DFT results

Q: What does PET-OMat-S (machine-learned potential) give for the Fe-Ni compound Fe7Ni (Pmmm) (+2% biaxial strain in the (100) plane)?
A: The volume per atom is 11.7 A^3/atom.

Task: estimate the DFT-r2SCAN result for C14H12N2Se4 (P-1) (remark: doubtful: it includes the strain energy of another functional's geometry).
Answer: ΔH_f 0.05 eV per atom

Task: estimate the DFT-r2SCAN result for the Mo-Mn-Al compound MoMn2Al5 (I4/mmm).
Answer: volume per atom 14.1 A^3/atom

Q: What does PET-OMAD-S (machine-learned potential) give for ordered NaBa0.5Sr0.5BO3 (Cm) (-1% biaxial strain in the (100) plane)?
A: The E(ε) − E(0) is 1.193 meV/atom and the half-trace of the in-plane stress tensor (compression negative) is -1.435 GPa.

Q: What does HSE06+D3(BJ) give for Mo2Re2S5TeSe2 (Pm) (+1% uniaxial strain along [100])?
A: The calculated VBM–CBM gap is 0.00 eV.

Q: What does DFT-PBEsol give for the lead zinc selenide PbZnSe2 (I-42d) (remark: doubtful: it relaxed to a cell whose proportions differ from the given one's by over 8%)?
A: The electron effective mass m* is 0.32 m0.

Q: What does LAK give for MoCu3Co2 (P-6m2)?
A: The net spin moment is 0.62 μ_B/atom.

Q: What does r²SCAN+rVV10 give for TaCr2Mo8 (C2/m)?
A: The volume per atom is 15.0 A^3/atom.

Task: estimate the DFT-HSE06 result for sodium carbodiimide (Na2CN2) (C2/m) (-1% biaxial strain in the (001) plane).
Answer: longest N–X distance (X = first-shell neighbor) 1.231 Å and strain perpendicular to the (001) plane 0.756 %

Task: estimate the DFT-PBEsol result for Be2Hg2ZnTe5 (I-4m2).
Answer: compression modulus 50 GPa

Task: estimate the DFT-r2SCAN result for HfTiCSi (R3m).
Answer: ΔH_f -0.77 eV per atom

Q: What does DFT-PBEsol give for In4GaB2P7 (Imm2) (+2% biaxial strain in the (010) plane)?
A: The volume per atom is 20.5 A^3/atom.

Q: What does DFT (LDA) give for the Fe-Pt-Zn compound Fe2Pt5Zn (I4/mmm)?
A: The net spin moment is 0.77 μ_B/atom.

Task: estimate the SevenNet-0 (machine-learned potential) result for the Mg-Ni compound MgNi5 (Cmmm).
Answer: volume per atom 11.6 A^3/atom

Task: estimate the r²SCAN+D3(BJ)-ATM result for C12H12Cl4CuN2 (P-1) (remark: doubtful: it includes the strain energy of another functional's geometry).
Answer: ΔH_f -0.25 eV per atom

Experiment gives unstrained FePt3 (Pm-3m) a volume of 14.42 Å³/atom (diffraction).
Task: estimate the DFT (LDA) result for isoferroplatinum (FePt3) (+1.6% biaxial strain in the (001) plane) (remark: not the ground state).
Answer: volume per atom 14.1 A^3/atom